1. Al2InSc3N6 in Pm: HSE06 calculated widest gap in the density of states around E_F 2.337 eV, calculated highest occupied to lowest unoccupied eigenvalue gap 2.337 eV
2. ordered Cd0.125Zn0.875O in Amm2, Al-on-Zn substitution (site 1 of 4), sublattice concentration 1/14: r2SCAN+rVV10 calculated widest gap in the density of states around E_F 1.018 eV, calculated highest occupied to lowest unoccupied eigenvalue gap 0.000 eV
3. ordered Mg0.5Hg0.5Se in P1, neutral missing Se atom (site 2 of 4), 32-atom supercell: evGW0@r2SCAN calculated widest gap in the density of states around E_F 2.049 eV, calculated highest occupied to lowest unoccupied eigenvalue gap 2.049 eV
4. pyrite-type PdN2 in Pa-3, Na substituting for Pd, 1 in 8: HSE06 calculated widest gap in the density of states around E_F 0.880 eV, calculated highest occupied to lowest unoccupied eigenvalue gap 0.000 eV
5. zircon (ZrSiO4), Bi-on-Si substitution, sublattice concentration 1/8: HSE06 calculated widest gap in the density of states around E_F 2.558 eV, calculated highest occupied to lowest unoccupied eigenvalue gap 1.567 eV, net μ_spin per cell 1 μB, largest local spin magnetic moment μ_spin 0.175 μB; vs experiment: undoped ZrSiO4 (body-centred tetragonal, I41/amd): band gap 6.5 eV (approximate experimental value)
6. strontium hexafluorotitanate in Fm-3m: vdW-DF-C09 calculated widest gap in the density of states around E_F 5.016 eV, calculated highest occupied to lowest unoccupied eigenvalue gap 5.016 eV
7. InLiI4O12, Ge-on-I substitution (site 2 of 2) in a sheet, sublattice concentration 1/8: HISS (remark: doubtful) calculated widest gap in the density of states around E_F 2.492 eV
8. cubic cadmium telluride: WC calculated widest gap in the density of states around E_F 0.547 eV, calculated highest occupied to lowest unoccupied eigenvalue gap 0.547 eV; vs experiment: band gap 1.5 eV (bulk)
9. CsMgAgSe2 in C2/m, neutral Se vacancy, 30-atom cell: revPBE0 calculated widest gap in the density of states around E_F 3.120 eV, calculated highest occupied to lowest unoccupied eigenvalue gap 3.120 eV
10. Li6PO5Br in F-43m, neutral O vacancy (6-fold site), 52-atom cell: HSE06 calculated widest gap in the density of states around E_F 4.087 eV, calculated highest occupied to lowest unoccupied eigenvalue gap 3.220 eV
11. FeK3O2 in P41212: LDA (remark: doubtful) calculated widest gap in the density of states around E_F 0.682 eV
12. ordered CdSn0.5Ge0.5P2 in I-4, Bi-on-Sn substitution, sublattice concentration 1/4: r2SCAN calculated widest gap in the density of states around E_F 0.308 eV, calculated highest occupied to lowest unoccupied eigenvalue gap 0.000 eV
13. B3 beryllium sulfide, Ru-on-Be substitution, sublattice concentration 1/27: HSE06 (remark: doubtful) calculated widest gap in the density of states around E_F 0.522 eV; vs experiment: undoped BeS (F-43m): band gap 5.5 eV
14. theta-aluminum oxide, Ag-on-Al substitution (6-fold site), sublattice concentration 1/12: DD-RSH-CAM (remark: doubtful) calculated widest gap in the density of states around E_F 4.586 eV; vs experiment: undoped Al2O3 (θ, C2/m): band gap 7.4 eV
15. C2NH8Br in P21/m, As-on-N substitution, sublattice concentration 1/4: HSE06+D3 calculated widest gap in the density of states around E_F 5.861 eV, calculated highest occupied to lowest unoccupied eigenvalue gap 5.861 eV
16. NiNa4TeO6 in P-1, neutral missing Na atom (site 1 of 5), 48-atom supercell: r2SCANh calculated widest gap in the density of states around E_F 2.557 eV, calculated highest occupied to lowest unoccupied eigenvalue gap 0.495 eV, net μ_spin per cell 7 μB, largest local spin magnetic moment μ_spin 1.690 μB
17. InKCl3 in R3: HSE06 calculated widest gap in the density of states around E_F 3.298 eV, calculated highest occupied to lowest unoccupied eigenvalue gap 3.298 eV
18. weberite (AlMgNa2F7), Cl-on-F substitution (next to 1 Al), sublattice concentration 1/28: r2SCAN+D3(BJ)-ATM calculated widest gap in the density of states around E_F 6.572 eV, calculated highest occupied to lowest unoccupied eigenvalue gap 6.572 eV
19. AlGa2N3 in C2221, neutral H interstitial, 48-atom supercell: LDA calculated widest gap in the density of states around E_F 2.508 eV, calculated highest occupied to lowest unoccupied eigenvalue gap 0.000 eV; vs experiment: AlGa2N3 (alloy, P63mc): band gap 4.09 eV (film, photoluminescence peak)
20. HCuOF in P21/c, neutral missing O atom, 32-atom supercell: RS-DDH calculated widest gap in the density of states around E_F 1.862 eV, calculated highest occupied to lowest unoccupied eigenvalue gap 1.862 eV, net μ_spin per cell 0.000 μB, largest local spin magnetic moment μ_spin 0.781 μB
21. PbMgCs2 in Cmcm: PBE0 calculated widest gap in the density of states around E_F 1.128 eV, calculated highest occupied to lowest unoccupied eigenvalue gap 1.128 eV
22. Zn3SSe2 in Cm: optB88-vdW calculated widest gap in the density of states around E_F 1.379 eV, calculated highest occupied to lowest unoccupied eigenvalue gap 1.379 eV
23. AgRbSiF6 in P312: r2SCAN0 calculated widest gap in the density of states around E_F 6.394 eV, calculated highest occupied to lowest unoccupied eigenvalue gap 6.394 eV
24. AlCrF6 in P-31c, neutral missing Cr atom, 48-atom supercell: r2SCAN+rVV10 calculated widest gap in the density of states around E_F 2.410 eV, calculated highest occupied to lowest unoccupied eigenvalue gap 0.000 eV